M'-type YTaO4, ε_biax = +3% in the (100) plane
functional: MACE-MPA-0 (machine-learned potential)
cell volume per atom: 13.3 Å³/atom
expt.: unstrained YTaO4 (P2/c): volume = 12.22 Å³/atom (diffraction)

C15 NbCr2 [Fd-3m], -1% biaxial strain in the (111) plane
functional: PET-OMat-S (machine-learned potential)
cell volume per atom: 13.9 Å³/atom
expt.: unstrained NbCr2 (Fd-3m): volume = 14.13 Å³/atom (diffraction)

Li2Fe3TaO8 [C2/m]
functional: PBE+U
cell volume per atom: 11.2 Å³/atom

Ruddlesden-Popper Ba2ZrO4, uniaxial [110] strain of +3%
functional: rigid-ion Morse (force field)
cell volume per atom: 17.3 Å³/atom
expt.: unstrained Ba2ZrO4 (I4/mmm): volume = 17.16 Å³/atom (diffraction)

Mg4NSbI2 [I-4m2]
functional: LDA
cell volume per atom: 23.3 Å³/atom

TaNbO5 [C2/m], 1.5 GPa
functional: CHGNet 0.3.0 (machine-learned potential)
cell volume per atom: 14.2 Å³/atom

Ru2PtNi [P3m1]
functional: GGA-PBEsol
cell volume per atom: 13.2 Å³/atom

CaPbTi2O6 [P4/mmm]
functional: GGA-PBEsol
cell volume per atom: 11.7 Å³/atom

WMoRu6 [P-6m2]
functional: GGA-PBE
cell volume per atom: 14.3 Å³/atom

tetragonal K2SnCl6 [P4/mnc], ε_biax = +2.4% in the (001) plane
functional: GGA-PBE
cell volume per atom: 31.2 Å³/atom
expt.: unstrained K2SnCl6 (P4/mnc): volume = 27.61 Å³/atom (diffraction)

WNbAl6 [P4/mmm]
functional: GGA-PBE
cell volume per atom: 15.6 Å³/atom

CaTiO2Se [Pmm2]
functional: LDA
cell volume per atom: 15.2 Å³/atom

Te-I, uniaxial [0001] strain of +2.4%
functional: GGA-PBE
cell volume per atom: 35.1 Å³/atom
expt.: unstrained Te (P3221): volume = 33.77 Å³/atom (diffraction)

Li2AuAs [Fm-3m]
functional: SevenNet-0 (machine-learned potential)
cell volume per atom: 15.7 Å³/atom

L21 AuAgZn2, ε_biax = +1.6% in the (001) plane
functional: GGA-PBE
cell volume per atom: 16.2 Å³/atom
expt.: unstrained AuAgZn2 (Fm-3m): volume = 15.60 Å³/atom (diffraction)

LaFe3Si2 [P6/mmm], ε_biax = -1.2% in the (0001) plane
functional: MACE-MPA-0 (machine-learned potential)
cell volume per atom: 14.8 Å³/atom

V2AlC MAX phase [P63/mmc], at 3 GPa
functional: r²SCAN
cell volume per atom: 11.6 Å³/atom

diamond cubic Si
functional: r²SCAN
cell volume per atom: 20.1 Å³/atom
expt.: volume = 20.02 Å³/atom (300 K, diffraction)

Hf5ZrN6 [P-62m]
functional: GGA-PBE
cell volume per atom: 11.8 Å³/atom

Zr2Nb6C3N5 [P3m1], ε_biax = +3% in the (0001) plane
functional: GGA-PBE
cell volume per atom: 12.1 Å³/atom

GeSiO4 [I-4], -1% uniaxial strain along [001]
functional: GGA-PBEsol
cell volume per atom: 15.4 Å³/atom

VNbTi2Si4 [Pmmm], 2.5 GPa
functional: PET-OMAD-S (machine-learned potential)
cell volume per atom: 14.0 Å³/atom

33R-SiC [R3m], uniaxial [1-100] strain of -3%
functional: EDIP (force field)
cell volume per atom: 10.2 Å³/atom
expt.: unstrained SiC (P3m1): volume = 10.33 Å³/atom (diffraction)

YScGaN3 [Cmmm]
functional: PET-OMat-S (machine-learned potential)
cell volume per atom: 12.3 Å³/atom